Computed values

We ran r2SCAN meta-GGA on YLuTlF7 in Cmcm and found that its cell volume per atom is 16.8 A^3/atom. When SiTe4 in R-3m is calculated with PBE+D3, the cell volume per atom is 27.3 A^3/atom. We ran r2SCAN meta-GGA on VCoCdO4 in Imma and found that its cell volume per atom is 11.6 A^3/atom. When Zr4Mg6As5Se5 in P-3m1 is calculated with DFT-LDA, the cell volume per atom is 19.6 A^3/atom. We ran r2SCAN meta-GGA on AlReMo2Si5 in I4mm and found that its cell volume per atom is 13.4 A^3/atom. We ran GGA-PBE on NdTa3S6 in R32 and found that its cell volume per atom is 21.0 A^3/atom. When CdMg2Sb2 in P3m1 is calculated with r²SCAN+rVV10, the cell volume per atom is 26.1 A^3/atom. When Fe3LiO5 in P21 is calculated with GGA-PBE, the cell volume per atom is 13.5 A^3/atom. We ran r²SCAN+rVV10 on Bi2ZnRb4 in C2221 and found that its cell volume per atom is 44.2 A^3/atom. When Cu2ZrMg3 in P4/nmm is calculated with r2SCAN meta-GGA, the cell volume per atom is 18.1 A^3/atom. As measured, AuCsTe (Pmma) has a volume of 39.55 Å³/atom (diffraction). We ran GGA-PBE on AuCsTe in Pmma and found that its cell volume per atom is 43.0 A^3/atom. We ran r²SCAN+D4 on Sb2O2S in Pmmn and found that its cell volume per atom is 23.1 A^3/atom. When MgSnB2O6 (R-3) is measured, the volume is 9.55 Å³/atom (diffraction). When dolomite-type MgSnB2O6 is calculated with r2SCAN meta-GGA, the cell volume per atom is 9.6 A^3/atom. We ran GGA-PBE on Sn2Cu4Sr in I4/mcm and found that its cell volume per atom is 19.1 A^3/atom. We ran GGA-PBEsol on Pd4Rb3F12 in P4/mmm and found that its cell volume per atom is 15.5 A^3/atom. We ran HSE06+D3 on Cd2BaI6 in P-3m1 and found that its cell volume per atom is 37.9 A^3/atom. We ran r²SCAN+U on CoSbO4 in F222 and found that its cell volume per atom is 12.1 A^3/atom. In experiments on NaAsSe2 (Pc), the volume is 25.47 Å³/atom (100 K, diffraction). We ran r2SCAN meta-GGA on NaAsSe2 in C2/c and found that its cell volume per atom is 25.7 A^3/atom. We ran r2SCAN meta-GGA on PdCsF4 in P4/mbm and found that its cell volume per atom is 17.3 A^3/atom. We ran HSE06 hybrid DFT on AgBaLi3S3 in Pmm2 and found that its cell volume per atom is 19.3 A^3/atom. We ran GGA-PBE on ScRh2P in Pnma and found that its cell volume per atom is 15.1 A^3/atom. When Sn2Ta5Ti in P-4m2 is calculated with GGA-PBE, the cell volume per atom is 18.7 A^3/atom. Measurements on AlAgS2 (I-42d) find a volume of 20.80 Å³/atom (diffraction). When chalcopyrite AlAgS2 is calculated with r2SCAN meta-GGA, the cell volume per atom is 21.2 A^3/atom. In the lab, CsSbF6 (R-3) shows a volume of 18.62 Å³/atom (diffraction). When CsSbF6 in R-3m is calculated with GGA-PBE, the cell volume per atom is 20.8 A^3/atom. We ran r2SCAN meta-GGA on ThLaPS3 in Pc and found that its cell volume per atom is 23.0 A^3/atom. We ran r²SCANh on Pb2BaTeO6 in C2/m and found that its cell volume per atom is 16.3 A^3/atom. When Tl2CsF3 in P-3m1 is calculated with HSE06 hybrid DFT, the cell volume per atom is 24.3 A^3/atom. We ran r2SCAN meta-GGA on VTiPb2O6 in I4mm and found that its cell volume per atom is 13.4 A^3/atom. When Na2GeN2 in I-42d is calculated with HSEsol, the cell volume per atom is 12.3 A^3/atom. We ran r2SCAN meta-GGA on MgNaK3TeO6 in C2 and found that its cell volume per atom is 13.6 A^3/atom. We ran r2SCAN meta-GGA on TaKF6 in P-31c and found that its cell volume per atom is 21.1 A^3/atom. When NbI4 in Cc is calculated with r2SCAN meta-GGA, the cell volume per atom is 38.0 A^3/atom.